Calculated properties

As measured, undoped As2Te3 (monoclinic, C2/m) has a band gap of 1.0 eV (0 K).
Task: estimate the HSE result for cobalt substituting for arsenic (Co_As) (6-fold site) in monoclinic As2Te3 (substitution level 1/12).
Answer: calculated largest spacing between adjacent energy levels near the Fermi level 0.876 eV and calculated HOMO-LUMO gap 0.876 eV

Task: estimate the DD-RSH-CAM result for yttrium substituting for calcium (Y_Ca) in CrCaF5 in C2/c (substitution level 1/4).
Answer: calculated largest spacing between adjacent energy levels near the Fermi level 5.412 eV, calculated HOMO-LUMO gap 2.215 eV, net spin magnetisation per cell 13 μ_B and largest atomic spin magnetic moment 3.004 μ_B

Q: What does GLLB-SC give for tin substituting for silicon (Sn_Si) (site 3 of 7) in Ge5Si7 in Pm (substitution level 1/14)?
A: The calculated largest spacing between adjacent energy levels near the Fermi level is 0.776 eV and the calculated HOMO-LUMO gap is 0.776 eV.

In experiments on MoS1.5Se0.5 (alloy, P63/mmc), the optical gap is 1.79 eV (1 layer, photoluminescence).
Q: What does OFR2 give for a neutral sulfur vacancy (V_S) (site 3 of 3) in ordered MoS1.5Se0.5 in P-6m2 (36 atoms per supercell)?
A: The calculated largest spacing between adjacent energy levels near the Fermi level is 0.227 eV and the calculated HOMO-LUMO gap is 0.227 eV.

Q: What does DD-RSH-CAM give for boron substituting for aluminum (B_Al) in AlWO4 in C2/m (substitution level 1/8) (remark: doubtful: the cells may differ in a second way, such as a distortion that only some of them made, so their differences needn't come from the stated change)?
A: The calculated largest spacing between adjacent energy levels near the Fermi level is 2.721 eV and the calculated HOMO-LUMO gap is 2.721 eV.

Q: What does HSE give for BaCF in C2/m?
A: The calculated largest spacing between adjacent energy levels near the Fermi level is 4.649 eV and the calculated HOMO-LUMO gap is 4.649 eV.

Task: estimate the BLYP result for hafnium substituting for tantalum (Hf_Ta) (site 1 of 2) in Ta2Bi4O11 in P-1 (substitution level 1/4).
Answer: calculated largest spacing between adjacent energy levels near the Fermi level 2.494 eV and calculated HOMO-LUMO gap 0.031 eV

Q: What does HSE give for neutral antisite antimony on the aluminum sublattice (Sb_Al) (site 1 of 2) in Al3GaIn2Sb6 in Pmm2 (48 atoms per supercell)?
A: The calculated largest spacing between adjacent energy levels near the Fermi level is 0.478 eV and the calculated HOMO-LUMO gap is 0.478 eV.

In experiments on BeO (P63mc), the band gap is 10.5 eV.
Q: What does DSH give for BeO in P42/mnm?
A: The calculated largest spacing between adjacent energy levels near the Fermi level is 11.13 eV and the calculated HOMO-LUMO gap is 11.13 eV.

Task: estimate the GW (G0W0 from r²SCAN) result for Se2S in P21.
Answer: calculated largest spacing between adjacent energy levels near the Fermi level 2.513 eV and calculated HOMO-LUMO gap 2.513 eV

Q: What does HSE give for SnGe2SiSe8 in P2?
A: The calculated largest spacing between adjacent energy levels near the Fermi level is 2.659 eV and the calculated HOMO-LUMO gap is 2.659 eV.

Task: estimate the HSE result for a neutral oxygen interstitial defect (O_i) in Cd4Mg2S3Se3 in P3m1 (36 atoms per supercell).
Answer: calculated largest spacing between adjacent energy levels near the Fermi level 1.986 eV and calculated HOMO-LUMO gap 1.986 eV